Calculated properties

Formula & Space group & System & Theory & Remark & Result & observed \\
\hline
MnHfO3 & R3c & - & r²SCAN & not the ground state & magnetization M 1.0 μ_B/atom & - \\
Ge2SSe & P21/m & -1.6% uniaxial strain along [100] & GW (G0W0 from PBE) & - & calculated energy gap 1.1 eV & unstrained Ge2SSe (alloy, Pnma): band gap = 1.38 eV (polarised absorption and photoreflectance) \\
monoclinic BaNi2GeAs & Cm, #8 & - & LAK & - & DOS within ~0.4 eV of EF 0.550 states/eV per atom & - \\
tetragonal Cs2LiAsI6 & P4/mmm, #123 & +3% biaxial strain in the (001) plane, other dimensions held & GGA-PBEsol & - & average nearest-neighbor distance 3.093 angstrom; minimum first-shell distance around Li 2.937 angstrom; distance from lithium to the furthest atom in its first coordination sphere 3.174 angstrom & - \\
TaSnS2 & P63/mmc & +2% biaxial strain in the (0001) plane & r²SCAN & - & DOS within ~0.2 eV of EF 0.295 states/eV per atom; strain-induced change in total energy 10.09 meV atom⁻¹; mean in-plane stress σ∥ (positive = tensile) 3.752 GPa & - \\
tetragonal Hf2PbSiO8 & I-4m2, #119 & - & MACE-MPA-0 (machine-learned potential) & - & softest optical mode frequency at q = 0 (negative if unstable) -45.15 cm^-1 & - \\
AuCuNiSn & F-43m & - & GGA-PBE & - & DOS within ~0.2 eV of EF 0.464 states/eV per atom; average vF 7.120 10⁵ m/s & - \\
monoclinic MgZn7O8 & Pm, #6 & -0.8% biaxial strain in the (010) plane & PET-OMat-S (machine-learned potential) & - & strain-induced change in total energy 0.893 meV atom⁻¹; mean in-plane stress σ∥ (positive = tensile) -1.420 GPa & - \\